Simulation summary

| Formula | Space group | Case | Theory | Result | observed |
|---|---|---|---|---|---|
| Na2CuF4 | P21/c | +2.4% biaxial strain in the (010) plane | DFT-r2SCAN | cell length a 3.335 Å; b lattice parameter 8.979 Å; unit-cell edge length c 5.703 Å; crystallographic density Dx 3.610 g/cm³; average nearest-neighbor distance ⟨dNN⟩ 2.021 Å; minimum first-shell coordination distance d_min of F 1.896 Å | Na2CuF4 (P21/c): a = 3.267 Å (single crystal, single-crystal X-ray diffraction, on the paper's own axes) |
| HfPtTe4 | C2/m | - | r2SCAN+D3(BJ) | cell length a 14.61 Å; b lattice parameter 3.968 Å; unit-cell edge length c 6.724 Å; crystallographic density Dx 8.333 g/cm³; average nearest-neighbor distance ⟨dNN⟩ 2.755 Å; lattice angle β of the conventional cell 115.3 deg | - |